Relaxed structures from a DFT study of Cd on B's site in BAs (F-43m)

They can include metastable forms and reference structures, such as a clean host or a free molecule. Learned potentials proposed many of the starting structures, and made any amorphous part.

A periodic cell (As27B26Cd, charge -1), relaxed in HSE06:
54
Lattice="-7.1767 0 7.1767 0 7.1767 7.1767 -7.1767 7.1767 0" pbc="T T T"
B -7.183 4.759 2.425
B -9.593 7.17 2.428
B -4.759 7.185 2.428
B -7.17 9.596 2.426
As -3.587 3.589 3.584
As -5.984 5.985 3.58
As -8.369 8.37 3.58
B -9.568 4.785 4.792
B -4.786 4.788 4.79
B -7.176 7.178 4.79
B -9.567 9.567 4.791
B -4.784 9.571 4.792
As -5.981 3.584 5.981
As -8.373 5.982 5.981
As -3.579 5.982 5.981
As -10.774 8.373 5.981
As -5.979 8.374 5.982
As -8.371 10.772 5.981
B -9.593 2.421 7.171
B -7.175 4.786 7.183
B -9.571 7.179 7.182
B -4.781 7.176 7.182
B -11.928 9.607 7.197
B -7.178 9.57 7.182
B -9.601 11.925 7.197
As -8.367 3.581 8.369
As -10.775 5.986 8.369
As -5.978 5.982 8.374
As -8.374 8.374 8.374
As -3.577 8.37 8.37
As -10.765 10.766 8.353
As -5.985 10.774 8.368
As -13.011 8.524 8.528
As -8.517 13.009 8.527
B -9.564 4.791 9.569
B -7.176 7.178 9.575
B -9.569 9.57 9.577
B -4.788 9.565 9.569
B -11.96 11.962 9.577
As -8.37 5.984 10.773
As -10.767 8.356 10.763
As -5.982 8.372 10.773
As -13.174 10.765 10.762
As -8.354 10.768 10.763
As -10.762 13.176 10.763
B -9.602 7.198 11.933
B -7.194 9.605 11.936
B -14.335 11.927 11.936
B -11.927 14.333 11.932
As -8.549 8.556 12.984
As -12.979 12.975 12.984
As -10.764 10.765 13.172
Cd -7.174 7.178 14.307
B -11.935 11.934 14.348

A periodic cell (As27B26Cd, charge +3), relaxed in HSE06:
54
Lattice="-7.1767 0 7.1767 0 7.1767 7.1767 -7.1767 7.1767 0" pbc="T T T"
B -2.425 2.425 0.022
B -4.749 4.75 0.022
B -2.405 0.045 2.391
B -4.784 2.393 2.402
B -0.035 2.41 2.395
B -7.14 4.766 2.395
B -2.391 4.783 2.402
B -4.77 7.131 2.391
As -3.588 3.588 3.587
As -5.985 5.984 3.604
As -8.367 8.368 3.604
B -4.765 0.031 4.759
B -7.16 2.415 4.756
B -2.393 2.396 4.779
B -9.563 4.787 4.786
B -4.782 4.78 4.779
B -0.015 4.761 4.756
B -2.41 7.145 4.76
B -7.176 7.176 4.784
B -4.788 9.565 4.786
As -5.992 3.608 5.976
As -8.369 5.984 5.976
As -3.607 5.99 5.977
As -10.745 8.363 5.977
As -5.983 8.368 5.976
As -8.36 10.744 5.976
B -4.769 2.408 7.12
B -2.406 4.768 7.12
B -7.179 4.794 7.174
B -9.56 7.174 7.173
B -4.792 7.179 7.174
B -7.173 9.559 7.173
As -8.373 3.612 8.362
As -10.74 5.976 8.362
As -5.988 5.99 8.36
As -8.364 8.363 8.36
As -3.612 8.376 8.362
As -5.979 10.741 8.362
As -10.764 10.765 8.4
As -12.937 8.596 8.612
As -8.591 12.935 8.611
B -4.798 4.796 9.554
B -7.176 7.176 9.562
B -9.554 9.556 9.554
As -8.361 5.985 10.752
As -10.754 8.39 10.771
As -5.991 8.367 10.752
As -13.147 10.768 10.766
As -8.381 10.762 10.766
As -10.774 13.139 10.771
As -8.601 8.611 12.978
As -12.926 12.918 12.977
As -10.764 10.764 13.161
Cd -7.175 7.176 14.298

A periodic cell (As27B26Cd, charge +2, net moment 1 μB), relaxed in HSE06 with forces of up to 0.23 eV/Å left:
54
Lattice="-7.1767 0 7.1767 0 7.1767 7.1767 -7.1767 7.1767 0" pbc="T T T"
B -2.426 2.429 0.01
B -4.749 4.75 0.01
B -2.416 0.032 2.41
B -4.785 2.393 2.401
B -0.025 2.42 2.411
B -7.15 4.759 2.411
B -2.39 4.786 2.401
B -4.759 7.147 2.41
As -3.588 3.589 3.588
As -5.983 5.984 3.608
As -8.369 8.371 3.609
B -4.757 0.015 4.752
B -7.172 2.424 4.75
B -2.394 2.398 4.785
B -9.568 4.786 4.788
B -4.781 4.781 4.785
B -7.176 7.178 4.79
B -2.419 7.164 4.752
B -4.784 9.57 4.788
As -5.994 3.604 5.978
As -8.373 5.982 5.981
As -3.602 5.994 5.979
As -10.75 8.361 5.979
As -5.98 8.373 5.981
As -8.358 10.751 5.978
B -4.774 2.405 7.127
B -2.401 4.774 7.127
B -7.179 4.793 7.178
B -9.562 7.174 7.178
B -4.79 7.181 7.178
B -7.173 9.562 7.178
As -8.374 3.604 8.366
As -10.75 5.978 8.366
As -5.986 5.989 8.367
As -8.367 8.367 8.367
As -3.602 8.378 8.366
As -10.764 10.766 8.405
As -5.978 10.751 8.366
As -12.954 8.58 8.615
As -8.574 12.953 8.615
B -4.797 4.798 9.563
B -7.176 7.178 9.566
B -9.555 9.558 9.563
As -8.363 5.987 10.76
As -10.756 8.379 10.775
As -5.989 8.369 10.76
As -13.155 10.768 10.772
As -8.373 10.764 10.772
As -10.772 13.153 10.775
B -7.18 4.755 11.927
As -8.582 8.593 12.985
As -12.947 12.939 12.985
As -10.764 10.766 13.173
Cd -7.176 7.178 14.296

A periodic cell (As27B26Cd, charge +1), relaxed in DD-RSH-CAM with forces of up to 0.29 eV/Å left:
54
Lattice="-7.1767 0 7.1767 0 7.1767 7.1767 -7.1767 7.1767 0" pbc="T T T"
B -2.421 0.021 2.423
B -4.785 2.392 2.394
B -0.017 2.426 2.424
B -7.159 4.754 2.423
B -4.753 7.159 2.424
As -3.588 3.59 3.588
As -5.98 5.983 3.61
As -8.372 8.372 3.61
B -2.396 2.398 4.792
B -4.78 4.781 4.793
B -7.176 7.177 4.794
As -5.998 3.594 5.977
As -8.376 5.98 5.981
As -3.591 5.998 5.977
As -10.761 8.357 5.977
As -5.977 8.376 5.98
As -8.355 10.761 5.977
B -4.786 2.393 7.135
B -2.389 4.786 7.134
B -7.18 4.79 7.179
B -9.566 7.174 7.18
B -4.787 7.181 7.179
B -7.172 9.566 7.179
As -8.374 3.593 8.364
As -10.763 5.978 8.364
As -5.984 5.987 8.367
As -8.368 8.369 8.367
As -3.589 8.377 8.364
As -10.764 10.766 8.402
As -5.978 10.763 8.364
As -12.978 8.557 8.621
As -8.55 12.977 8.617
B -9.567 4.786 9.57
B -4.796 4.797 9.567
B -7.176 7.178 9.566
B -9.557 9.558 9.567
As -8.367 5.985 10.762
As -10.757 8.368 10.774
As -5.986 8.37 10.762
As -13.164 10.77 10.772
As -8.365 10.763 10.772
As -10.771 13.164 10.774
B -7.168 4.752 11.917
B -9.601 7.181 11.917
B -4.751 7.174 11.917
B -7.185 9.604 11.917
B -11.958 9.572 11.963
B -9.571 11.96 11.962
As -8.563 8.572 12.985
As -12.966 12.958 12.983
As -10.764 10.766 13.177
Cd -7.173 7.179 14.299
B -9.602 9.605 14.345
B -11.927 11.926 14.345

A periodic cell (As27B26Cd, net moment 1 μB), relaxed in DD-RSH-CAM with forces of up to 0.26 eV/Å left:
54
Lattice="-7.1767 0 7.1767 0 7.1767 7.1767 -7.1767 7.1767 0" pbc="T T T"
B -2.422 0.01 2.43
B -4.786 2.391 2.394
B -0.008 2.425 2.429
B -7.167 4.753 2.429
B -4.753 7.169 2.43
As -3.588 3.589 3.585
As -5.982 5.984 3.596
As -8.37 8.372 3.597
B -9.57 4.783 4.789
B -4.782 4.784 4.792
B -7.176 7.178 4.795
B -9.57 9.572 4.792
B -4.782 9.572 4.789
As -5.991 3.591 5.977
As -8.375 5.98 5.979
As -3.588 5.992 5.978
As -10.764 8.363 5.977
As -5.978 8.376 5.979
As -8.361 10.764 5.978
B -4.767 2.413 7.163
B -7.178 4.789 7.182
B -2.408 4.766 7.163
B -9.567 7.176 7.182
B -4.785 7.18 7.182
B -7.175 9.567 7.182
As -8.372 3.588 8.364
As -10.768 5.981 8.365
As -5.981 5.984 8.37
As -8.371 8.371 8.37
As -3.584 8.374 8.364
As -10.764 10.766 8.375
As -5.98 10.767 8.364
As -12.992 8.543 8.583
As -8.537 12.989 8.583
B -9.566 4.788 9.571
B -4.789 4.791 9.573
B -7.176 7.178 9.571
B -9.563 9.564 9.573
As -8.368 5.985 10.764
As -10.762 8.36 10.768
As -5.984 8.371 10.764
As -13.171 10.767 10.767
As -8.358 10.765 10.767
As -10.767 13.172 10.768
B -9.601 7.189 11.925
B -7.188 9.604 11.926
B -14.34 11.928 11.926
B -11.928 14.343 11.925
As -8.558 8.566 12.981
As -12.971 12.966 12.981
As -10.764 10.766 13.175
Cd -7.176 7.178 14.296
B -9.598 9.603 14.346
B -11.931 11.93 14.346

A periodic cell (As27B26Cd, charge -1), relaxed in DD-RSH-CAM with forces of up to 0.11 eV/Å left:
54
Lattice="-7.1767 0 7.1767 0 7.1767 7.1767 -7.1767 7.1767 0" pbc="T T T"
B -7.183 4.759 2.425
B -9.593 7.17 2.428
B -4.759 7.185 2.428
B -7.17 9.596 2.426
As -3.587 3.589 3.584
As -5.984 5.985 3.58
As -8.369 8.37 3.58
B -9.568 4.785 4.792
B -4.786 4.788 4.79
B -7.176 7.178 4.79
B -9.567 9.567 4.791
B -4.784 9.571 4.792
As -5.981 3.584 5.981
As -8.373 5.982 5.981
As -3.579 5.982 5.981
As -10.774 8.373 5.981
As -5.979 8.374 5.982
As -8.371 10.772 5.981
B -9.593 2.421 7.171
B -7.175 4.786 7.183
B -9.571 7.179 7.182
B -4.781 7.176 7.182
B -11.928 9.607 7.197
B -7.178 9.57 7.182
B -9.601 11.925 7.197
As -8.367 3.581 8.369
As -10.775 5.986 8.369
As -5.978 5.982 8.374
As -8.374 8.374 8.374
As -3.577 8.37 8.37
As -10.765 10.766 8.353
As -5.985 10.774 8.368
As -13.011 8.524 8.528
As -8.517 13.009 8.527
B -9.564 4.791 9.569
B -7.176 7.178 9.575
B -9.569 9.57 9.577
B -4.788 9.565 9.569
B -11.96 11.962 9.577
As -8.37 5.984 10.773
As -10.767 8.356 10.763
As -5.982 8.372 10.773
As -13.174 10.765 10.762
As -8.354 10.768 10.763
As -10.762 13.176 10.763
B -9.602 7.198 11.933
B -7.194 9.605 11.936
B -14.335 11.927 11.936
B -11.927 14.333 11.932
As -8.549 8.556 12.984
As -12.979 12.975 12.984
As -10.764 10.765 13.172
Cd -7.174 7.178 14.307
B -11.935 11.934 14.348

A periodic cell (As27B26Cd, charge +3), relaxed in DD-RSH-CAM:
54
Lattice="-7.1767 0 7.1767 0 7.1767 7.1767 -7.1767 7.1767 0" pbc="T T T"
B -2.424 2.424 0.024
B -4.75 4.751 0.023
B -2.406 0.046 2.392
B -4.784 2.393 2.402
B -0.037 2.41 2.396
B -7.139 4.766 2.395
B -2.391 4.783 2.402
B -4.769 7.13 2.392
As -3.588 3.588 3.587
As -5.985 5.984 3.604
As -8.367 8.368 3.604
B -4.765 0.033 4.758
B -7.159 2.414 4.756
B -2.393 2.396 4.779
B -9.564 4.787 4.786
B -4.782 4.78 4.779
B -0.017 4.761 4.756
B -2.41 7.143 4.759
B -7.176 7.176 4.784
B -4.788 9.565 4.786
As -5.992 3.608 5.976
As -8.369 5.984 5.976
As -3.608 5.99 5.977
As -10.744 8.363 5.977
As -5.982 8.368 5.976
As -8.36 10.744 5.976
B -4.768 2.409 7.12
B -2.407 4.767 7.12
B -7.179 4.794 7.173
B -9.56 7.174 7.173
B -4.792 7.179 7.173
B -7.173 9.559 7.173
As -8.373 3.612 8.362
As -10.74 5.976 8.362
As -5.988 5.99 8.36
As -8.364 8.363 8.36
As -3.612 8.376 8.362
As -5.979 10.741 8.362
As -10.764 10.765 8.399
As -12.934 8.599 8.615
As -8.594 12.932 8.614
B -4.798 4.796 9.555
B -7.176 7.176 9.562
B -9.553 9.556 9.555
As -8.361 5.985 10.751
As -10.753 8.389 10.771
As -5.991 8.368 10.751
As -13.148 10.768 10.766
As -8.38 10.761 10.766
As -10.775 13.14 10.771
As -8.604 8.613 12.973
As -12.923 12.915 12.971
As -10.764 10.764 13.163
Cd -7.174 7.176 14.301

A periodic cell (As27B26Cd, charge +2, net moment 1 μB), relaxed in DD-RSH-CAM:
54
Lattice="-7.1767 0 7.1767 0 7.1767 7.1767 -7.1767 7.1767 0" pbc="T T T"
B -2.426 2.429 0.011
B -4.75 4.75 0.011
B -2.415 0.032 2.409
B -4.785 2.393 2.401
B -0.025 2.418 2.41
B -7.15 4.761 2.41
B -2.39 4.786 2.401
B -4.761 7.147 2.409
As -3.588 3.589 3.59
As -5.983 5.985 3.606
As -8.369 8.37 3.606
B -4.758 0.016 4.753
B -7.171 2.422 4.752
B -2.393 2.397 4.786
B -9.567 4.786 4.788
B -4.782 4.782 4.786
B -0.004 4.757 4.752
B -7.176 7.178 4.79
B -2.417 7.163 4.753
B -4.785 9.569 4.788
As -5.994 3.603 5.978
As -8.371 5.984 5.981
As -3.601 5.994 5.979
As -10.752 8.362 5.979
As -5.981 8.372 5.981
As -8.358 10.752 5.978
B -4.777 2.402 7.127
B -2.399 4.777 7.127
B -7.179 4.793 7.178
B -9.563 7.174 7.179
B -4.789 7.181 7.179
B -7.173 9.563 7.178
As -8.373 3.603 8.366
As -10.752 5.978 8.366
As -5.986 5.989 8.366
As -8.366 8.366 8.366
As -3.6 8.378 8.366
As -10.764 10.766 8.403
As -5.979 10.752 8.366
As -12.959 8.575 8.61
As -8.57 12.958 8.61
B -4.798 4.798 9.564
B -7.176 7.178 9.567
B -9.555 9.558 9.564
As -8.364 5.986 10.76
As -10.755 8.377 10.776
As -5.988 8.37 10.76
As -13.158 10.77 10.772
As -8.371 10.762 10.772
As -10.774 13.155 10.776
As -8.582 8.592 12.985
As -12.947 12.94 12.985
As -10.764 10.766 13.173
Cd -7.176 7.178 14.301
